Calculated properties

| Compound | Symmetry | Case | Theory | Result | measured |
|---|---|---|---|---|---|
| Mg2Ni10As3P | C2 | biaxial ε_∥ = -1.5%, (010) plane | DFT-r2SCAN | electronic DOS in a window of about ±0.4 eV centered on the Fermi energy 0.587 states/eV per atom; strain energy 3.942 meV per atom; ⟨σ_∥⟩ (tension positive) -3.039 GPa | - |
| Ir4Pt6Ni2CuAu3 | P1 | under 6 GPa pressure | DFT (LDA) | electronic DOS in a window of about ±0.4 eV centered on the Fermi energy 1.158 states/eV per atom | - |
| Pb2SnSi3C6 | P1 | - | optB88-vdW | electronic DOS in a window of about ±0.4 eV centered on the Fermi energy 0.106 states/eV per atom | - |
| Ba3HfZr2Sb6 | C2/m | - | DFT-PBEsol | electronic DOS in a window of about ±0.4 eV centered on the Fermi energy 0.304 states/eV per atom; isotropic shear modulus μ (Hill approximation) 26.81 GPa; Hill Young's modulus E_H 69.11 GPa; VRH Poisson's ratio 0.289; longitudinal wave speed c_L in a polycrystal 3.668 km/s; transverse acoustic velocity v_T in polycrystalline form 1.999 km/s | - |
| In6PSb5 | Pmmm | - | DFT-PBEsol | electronic DOS in a window of about ±0.4 eV centered on the Fermi energy 0.531 states/eV per atom | - |
| Pb4BiSbBr2 | Imma | - | DFT-r2SCAN | electronic DOS in a window of about ±0.4 eV centered on the Fermi energy 0.234 states/eV per atom; relative energy vs. P2/m ordering 83.72 meV per atom | - |
| Ti2FeIr2PdZnGa | I212121 | +2.4% uniaxial strain along [100], other dimensions held | DFT-PBEsol | electronic DOS in a window of about ±0.4 eV centered on the Fermi energy 0.396 states/eV per atom; spin polarization P close to the Fermi level 11.51 %; max. atomic spin moment m_s 0.478 μ_B; strain energy 7.804 meV per atom; uniaxial stress σ (positive in tension) 7.183 GPa | - |
| Ir2Pb5 | C2/c | - | OFR2 | electronic DOS in a window of about ±0.4 eV centered on the Fermi energy 0.536 states/eV per atom | - |
| MgZrGa6 | C2/m | P4/mmm order | DFT-r2SCAN | electronic DOS in a window of about ±0.4 eV centered on the Fermi energy 0.368 states/eV per atom | - |
| Mo4GaTe4Se4 | F-43m | +1.5% biaxial strain in the (001) plane | TM | electronic DOS in a window of about ±0.4 eV centered on the Fermi energy 0.517 states/eV per atom | - |
| V3SnO8 | P2 | +2.25% biaxial strain in the (100) plane | DFT-PBEsol | electronic DOS in a window of about ±0.4 eV centered on the Fermi energy 0.451 states/eV per atom; spin polarization P close to the Fermi level 88.67 %; max. atomic spin moment m_s 1.157 μ_B; strain energy 9.138 meV per atom; ⟨σ_∥⟩ (tension positive) 6.570 GPa | - |
| HfTiPd2Ni2Al2 | Pmn2_1 | biaxial ε_∥ = +2%, (001) plane | DFT-r2SCAN | electronic DOS in a window of about ±0.4 eV centered on the Fermi energy 0.657 states/eV per atom; strain energy 5.738 meV per atom; ⟨σ_∥⟩ (tension positive) 3.618 GPa | - |
| Zr3Co3Zn2Hg | Amm2 | (001) in-plane biaxial strain of -4.5%, no out-of-plane cell relaxation | HISS | electronic DOS in a window of about ±0.4 eV centered on the Fermi energy 0.326 states/eV per atom; spin polarization P close to the Fermi level 15.66 %; max. atomic spin moment m_s 1.749 μ_B | - |
| Ge5SnSe4Te2 | Pmm2 | - | rMS-RPBEl | electronic DOS in a window of about ±0.4 eV centered on the Fermi energy 0.316 states/eV per atom | - |
| LuVO3 | Pnma | - | OFR2 | electronic DOS in a window of about ±0.4 eV centered on the Fermi energy 0.383 states/eV per atom; spin polarization P close to the Fermi level 99.95 %; max. atomic spin moment m_s 1.806 μ_B | ordered moment = 1.2 μB (single crystal, for V, single-crystal neutron diffraction and spherical neutron polarimetry) |
| Re3MoS4Te4 | R3m | - | DFT-r2SCAN | electronic DOS in a window of about ±0.4 eV centered on the Fermi energy 0.302 states/eV per atom | - |